Computed values

r2SCAN+rVV10 predicts that Hg₃In₂Te₂O₁₂ (space group #201) has a bulk modulus B_0 of 169 GPa.
r2SCAN predicts that ScCuSn (space group P63mc) has a crystallographic density D_x of 6.59 g/cm³, a ΔE vs. competing phases of 18 meV atom⁻¹, an atomization energy per atom of 4.32 eV atom⁻¹ and a density of states at the Fermi level of 0.15 per eV per atom.
r2SCAN+rVV10 gives Er₆IrI₁₀ (space group #2) (remark: 4f moments left out; the magnetic order is undecided) a magnetic moment per atom of 0.06 μ_B/atom.
r2SCAN gives Li2Ti4O9 (space group P-3c1) (face: (0 0 1)) a proportion of the equilibrium crystal habit covered by {0001} faces of 60 %.
r2SCAN+rVV10 predicts that CaO₂ (space group #139) has a crystallographic density D_x of 3.39 g/cm³, a ΔE vs. competing phases of 76 meV atom⁻¹ and an atomization energy per atom of 4.79 eV atom⁻¹. As measured, it has a density of 3.23 g/cm³.
HSE06 gives YBiMg₂O₆ (space group #146) a computed band gap of 3.41 eV.
r2SCAN predicts that NbC (space group #187) has a mean atomic volume of 11.7 A^3/atom. As measured, NbC (Fm-3m) has a volume of 11.16 Å³/atom (diffraction).
r2SCAN gives the (10-1) face of Rb₃GdSc₂O₆ (space group #12) a surface energy σ of 0.48 J m⁻².
r2SCAN gives RbAgZrSeS2 (space group P21/m) a magnetic moment per atom of 0.00 μ_B/atom.
r2SCAN predicts that Ta₁₃Nb₂Tl (space group #129) has a computed band gap of 0.00 eV.
G0W0 from r2SCAN, before the exciton gives ZnGa₂SiP₄ (space group #121) a computed QP gap E_g (G₀W₀, no e–h interaction) of 2.30 eV.
r2SCAN predicts that Mg11Ga18S36 (space group P1) has a formation energy from the elements of -1.07 eV atom⁻¹.
r2SCAN+rVV10 gives PdPt₃Sn₄S₄ (space group #2) a formation energy from the elements of -0.64 eV atom⁻¹.
HSE06 gives Hg₅Cd₅Te₂Se₂S₆ (space group #82) a computed band gap of 0.89 eV.
r2SCAN+rVV10 gives the (11-20) surface of CdZnTe2 (space group R3m) an IP of 5.45 eV.
r2SCAN gives ZrAs2O5 (space group C2/c) a crystallographic density D_x of 4.57 g/cm³, a ΔE vs. competing phases of 40 meV atom⁻¹ and an atomization energy per atom of 5.36 eV atom⁻¹.